Simulation summary

Gd3MgO (gadolinium magnesium oxide) [Pm-3m]
functional: r²SCAN
magnetic moment: 0.00 μB per atom

Sr2Cu2In intermetallic [Immm], (112) facet
functional: PBEsol
surface energy γ: 0.69 J/m²

chalcopyrite ZnGeP2
functional: QSGW with the vertex
E_g (QSGW with vertex corrections): 2.13 eV
smallest direct gap in vertex-corrected quasiparticle self-consistent GW: 2.20 eV
observed: band gap 2.0 eV (single crystal, absorption edge and electroreflectance), smallest direct gap 2.37 eV (chalcopyrite, 300 K, A transition, pseudodirect material)

Sr6YMn(BO3)6 [P-1]
functional: r2SCAN+U
atomic volume: 12.3 A^3/atom

NiAuF6 (nickel gold fluoride) [P-1]
functional: r²SCAN
shear modulus μ: 26 GPa
modulus of elasticity in tension: 65 GPa

BeHCl [Cmc2_1]
functional: HSE06+D3
magnetic moment: 0.00 μB per atom

Sc4AsTe3 [P6_3/mmc]
functional: r2SCAN+rVV10, from the optical spectrum
Drude plasma frequency: 2.88 eV

B20 RhGe [P2_13]
functional: phonons alone in r2SCAN, at 300 K
electron mean free path λ at room temperature (r2SCAN, with any SOC correction): 12.2 nm
phonon-limited electrical resistivity at room temperature (r2SCAN, including any spin-orbit correction): 56.57 micro-ohm cm

InAl(BO3)2 [R-3]
functional: HSEsol
magnetic moment: 0.00 μB per atom

Zr3SiO8 [I-42m], (112) surface
functional: r²SCAN
surface energy γ: 1.54 J/m²

BaFe2(P2O7)F2 [Pmmn]
functional: Boltzmann equation in r2SCAN+U
remark: without scattering by spins
κ_L,max/κ_L,min at room temperature from the r²SCAN+U phonon BTE: 1.12
lattice thermal conductivity along the least conductive direction at room temperature (BTE, r2SCAN+U): 1.83 W m-1 K-1
isotropically averaged lattice contribution to the thermal conductivity at room temperature (DFT+U, r2SCAN functional): 1.96 W m-1 K-1

Zr2N2Po [P63/mmc]
functional: r²SCAN
magnetic moment: 0.00 μB per atom

Mg3HgTe4 (magnesium mercury telluride) [P-43m]
functional: AMSET without the carriers' screening of phonons (r2SCAN's bands fitted to HSE06's, with spin-orbit coupling)
μ_e (AMSET, 900 K): 41 cm²/Vs
(S²σ)_max (n-type, T = 900 K, AMSET): 6.5 μW/(cm K²)
AMSET thermopower at n = 10¹⁹ cm⁻³ and T = 900 K: -276 μV K⁻¹
zT_max (n-type, 900 K, assumed κ_lat): 0.43
μ_e (AMSET, 900 K, second-best axis): 41 cm²/Vs
intrinsic electron–polar-phonon scattering rate at 900 K: 198.4 per ps

ilmenite-type LiAsO3 [R-3]
functional: HSE06
theoretical bandgap: 6.01 eV

Mg2Mn3O8 (magnesium manganese oxide) [P6_3mc]
functional: r2SCAN+U
formation energy: -2.25 eV/atom

Bi4GeSe7 [P-3m1]
functional: r2SCAN+rVV10
formation energy: -0.39 eV/atom

CaMnO2 [R-3m]
functional: HSE06
theoretical bandgap: 3.98 eV

LiCr(PO4)F [P-1]
functional: r2SCAN+DMFT at 600 K with no U on the anions
E(α = 5 μm⁻¹) in DMFT (insulator): 5.1 eV
α_sol (200 nm insulator film, DMFT): 2 %
absorption coefficient at a wavelength of 633 nm from dynamical mean-field theory: 0.0 per μm
reflectivity at 633 nm (DMFT): 8 %
paramagnetic band gap in the DMFT optical calculation: 2.2 eV

MgHg2Se2S [Cmc2_1]
functional: HSE06
theoretical smallest direct gap: 1.28 eV

Ta4MoAs4 [I4/m]
functional: r²SCAN
incompressibility: 139 GPa

MgZn3Te4 [I-42m], compare: mixture
functional: LDA against the same mixture relaxed again
LDA energy relative to the mixture of competing phases: 14 meV per atom

Sr2Cu15Zn2 intermetallic [R-3m]
functional: r²SCAN
formation energy: -0.04 eV/atom

V2Si2O7 [P-1], temperature: 300
functional: Boltzmann equation in PET-OMat, on a structure that the potential relaxed and DFT didn't
average phonon broadening relative to mode frequency at room temperature from the BTE with a machine-learning force field: 2.08 %
coherence fraction κ_C/κ_L at room temperature (MLIP, BTE): 5.19 %
τ_4ph⁻¹/τ_tot⁻¹ for heat-carrying phonons at room temperature (machine-learned potential, Boltzmann equation): 7.4 %
MLIP-BTE mean free path Λ_50 at 50% thermal conductivity accumulation at room temperature: 31.2 nm

orthorhombic SrSnO3 [Pnma]
functional: G₀W₀@r2SCAN (with r2SCAN's spin-orbit coupling added)
theoretical direct QP gap (G₀W₀+SOC): 4.15 eV
lowest direct bandgap relative to the fundamental bandgap (one-shot GW with spin-orbit interaction): 0.06 eV

AlSiAs [R3m]
functional: r²SCAN
crystal density: 3.26 g cm⁻³
energy relative to the most stable decomposition products: 76 meV per atom
cohesive energy: 4.05 eV/atom

AgMg2InTe4 (silver magnesium indium telluride) [I-42m]
functional: full matrix elements in PBEsol, on HSE06's bands
electron mobility calculated with full electron–phonon matrix elements: 720 cm²/Vs

Sc5Si4 (scandium silicide) [P4_12_12]
functional: r²SCAN
shear modulus μ: 62 GPa
modulus of elasticity in tension: 154 GPa

TiNiSi-type MnCoSi
functional: r2SCAN, with independent particles
imaginary refractive index k of the film at 365 nm: 2.43
film refractive index at 365 nm: 2.34

α-Fe2O3
functional: HSE06, on the structure from r2SCAN+U, of the electrons alone, at long wavelengths
double refraction: 0.112
refractive index n: 2.469
observed: size of the birefringence 0.28 (hematite, at 589 nm, approximate), refractive index 3.15 (hematite)

(NO2)TaF6 [Cmmm]
functional: HSE06
theoretical smallest direct gap: 6.12 eV

Tl2HfTe3 (thallium hafnium telluride) [P2_1/m]
functional: r2SCAN's bands fitted to HSE06's (with spin-orbit coupling)
input bandgap (HSE06+SOC): 0.27 eV

Sn3Te4 (tin telluride) [R-3m]
functional: Boltzmann equation in r2SCAN+rVV10
average relative linewidth ⟨Γ/ω⟩ at room temperature from the r2SCAN phonon Boltzmann equation: 1.94 %